DFT results

| crystal | symmetry | case | theory | remark | net magnetic moment μ [Bohr magnetons per atom] | experiment |
|---|---|---|---|---|---|---|
| TaFe6Ga | P4/mmm | +1.5% uniaxial strain along [001] | DFT (PBEsol) | - | 1.42 | - |
| VBaO3 | Pm-3m | -1.5% [111] uniaxial strain | DFT-LDA | doubtful | 0.00 | - |
| C14H20CuF12N2O2 | P2/c | - | DD-RSH-CAM | - | 0.02 | - |
| MoCs3O8 | I-42m | - | r2SCAN meta-GGA | - | 0.08 | - |
| NiPd2MnFe4 | P4/mmm | - | r2SCAN meta-GGA | - | 2.12 | - |
| Al5Co6Nb | Cmmm | - | r2SCAN meta-GGA | - | 0.23 | - |
| Fe6TlGe | P4/mmm | - | HSE06 hybrid DFT | doubtful: it relaxed to a cell whose proportions differ from the given one's by over 8% | 2.19 | - |
| RuTi3 | Fm-3m | - | DFT (PBEsol) | - | 0.00 | - |
| Al4CoNb2 | Cm | ferromagnetically ordered | MS1 | - | 0.24 | - |
| Cu3Ni4Co | P2/m | +2% (001) biaxial strain, out-of-plane dimension fixed | DFT (PBEsol) | - | 0.43 | - |
| chromium(II) sulfide | P63/mmc | - | WC | not the ground state | 1.19 | - |
| Co2RuGeSi2 | Amm2 | +2% [001] uniaxial strain | DFT (PBEsol) | - | 0.22 | - |
| Pd5MnAs | P4/mmm | ++− spin pattern | rev-vdW-DF2 | - | 0.20 | - |
| MnK2CsSe4 | I-42m | 120° spin spiral | B1WC | - | 0.00 | - |
| Ni3Pd2PtCo4 | P4mm | pressurized to 10 GPa | r2SCAN meta-GGA | - | 1.07 | - |
| Mn3S2Te | P63mc | keeping the Mg3S2Te lattice | HSE06 hybrid DFT | - | 2.50 | - |
| H4NiO2Br2 | C2/m | - | LDA+U | - | 0.22 | - |
| VTiHfTe6 | P3m1 | +1.6% biaxial strain parallel to (0001) | r2SCAN+D3(BJ) | - | 0.15 | - |
| AlCuCoRu | P4mm | +6.75% shear deformation between [001] and [110] | HSE12s | doubtful: the run may have ended in a false, metastable or unconverged electronic or spin state | 0.67 | - |
| UAsTe | P4/nmm | +4.5% (001) biaxial strain, out-of-plane dimension fixed | DFT-LDA | - | 0.74 | unstrained UAsTe (I4/mmm): saturation moment per atom = 0.43 μB (magnetization) |
| GdOH | R-3m | +3% (0001) biaxial strain, out-of-plane dimension fixed | r2SCAN meta-GGA | - | 2.33 | - |
| GaFe2C | P-6m2 | - | HSE06 hybrid DFT | - | 0.00 | - |
| CoCuO4 | I41md | at 16 GPa | HSE03 | - | 0.34 | - |
| Fe3MoB4 | Cm | - | r2SCAN meta-GGA | - | 0.87 | - |
| VTi2S2Se4 | P3m1 | - | r2SCAN meta-GGA | - | 0.12 | - |
| rutile VO2 | P42/mnm | +1.5% shear strain between [110] and [001] | mBEEF | - | 0.33 | - |
| Fe7Si2O12 | C2/c | - | HISS | - | 1.43 | - |
| Fe4PtPd | F-43m | spins parallel | r2SCAN meta-GGA | - | 1.95 | - |
| ordered Hf2Fe2CuRhAl0.5In1.5 | Fmm2 | +1% (001) biaxial strain, out-of-plane dimension fixed | HSE06 hybrid DFT | doubtful | 0.33 | - |
| BaCr2As2O8 | P1 | - | r2SCAN meta-GGA | - | 0.61 | - |
| CoRhMnGe | F-43m | -1% [111] uniaxial strain | DFT (PBEsol) | - | 1.25 | CoRhMnGe (LiMgPdSn-type (Y-type) cubic Heusler, F-43m): saturation moment per atom = 1.225 μB (5 K, vibrating sample magnetometry up to 50 kOe) |
| FeTlNa5O4 | Cc | - | PBE+U | - | 0.00 | - |